[PET-OMAD-S (machine-learned potential)] AuCu in P-6m2, no. 187: volume = 14.5 Å³/atom; vs measured: AuCu (P4/mmm): volume 14.39 Å³/atom (diffraction)
[MS-PBEl] MgCd2STe2 in P3m1, no. 156: volume = 31.3 Å³/atom
[DFT-HSE06] Sc2ZnGeO6 in R-3: volume = 10.8 Å³/atom
[PET-MAD-S 1.6 (machine-learned potential)] Sc2S in P-3m1, no. 164, +1.2% [1-100] uniaxial strain: volume = 20.8 Å³/atom
[PET-OMAD-S+D3(BJ) (machine-learned potential)] Ag2InAlSe4 in I-4, no. 82: volume = 24.8 Å³/atom
[DFT-HSE06] Al2Cu in C2/c, no. 15: volume = 14.7 Å³/atom; vs measured: Al2Cu (I4/mcm): volume 14.96 Å³/atom (diffraction)
[rev-vdW-DF2] Ba2AgCuBi2 in P-6m2, no. 187: volume = 33.3 Å³/atom
[DFT-r2SCAN] Sb2Se3 in R-3c, no. 167: volume = 31.1 Å³/atom; vs measured: Sb2Se3 (Pnma): volume 26.92 Å³/atom (diffraction)
[DFT-r2SCAN] ZrTaMo2 in Fm-3m, no. 225: volume = 17.5 Å³/atom
[r2SCAN+rVV10] BiGa3Te6 in R3m: volume = 28.7 Å³/atom
[DFT-r2SCAN] Mg2Cd3S5 in Imm2, no. 44: volume = 24.3 Å³/atom
[DFT-PBEsol] K5PS in P4/mmm: volume = 31.0 Å³/atom
[DFT (LDA)] ScNb2Si2 in P4/mbm: volume = 15.9 Å³/atom
[MACE-MPA-0 (machine-learned potential)] Tl3VO4 in Imm2, no. 44, -0.75% [100] uniaxial strain: volume = 22.1 Å³/atom
[CHGNet 0.3.0 (machine-learned potential)] Hf3SiO8 in I-42m, no. 121: volume = 10.7 Å³/atom
[DFT (LDA)] Sn3PbSi2 in Imm2, no. 44: volume = 28.7 Å³/atom
[DFT-r2SCAN] Ti3Ru in Pm-3n, no. 223: volume = 15.7 Å³/atom
[DFT-HSE06] hexagonal Co2Ge: volume = 11.0 Å³/atom
[vdW-DF2] CuGe2Bi3 in Imm2, no. 44: volume = 35.5 Å³/atom
[SevenNet-l3i5 (machine-learned potential)] In4BrCl3 in Cm, no. 8: volume = 32.3 Å³/atom
[SevenNet-0 (machine-learned potential)] K2RhO2F in P-3m1: volume = 14.7 Å³/atom
[HISS] LiNbO2 in P63/mmc, no. 194, (10-10)-plane biaxial strain: -2%: volume = 9.1 Å³/atom; vs measured: unstrained LiNbO2 (P63/mmc): volume 9.66 Å³/atom (diffraction)
[DFT-r2SCAN] monoclinic Ba2BiSbO6, +3% [100] uniaxial strain: volume = 15.9 Å³/atom; vs measured: unstrained Ba2BiSbO6 (C2/m): volume 15.54 Å³/atom (diffraction)
[r2SCAN+rVV10] 3R-WS2, at p = 1 GPa: volume = 17.7 Å³/atom; vs measured: WS2 (R3m) at ambient pressure: volume 17.74 Å³/atom (diffraction)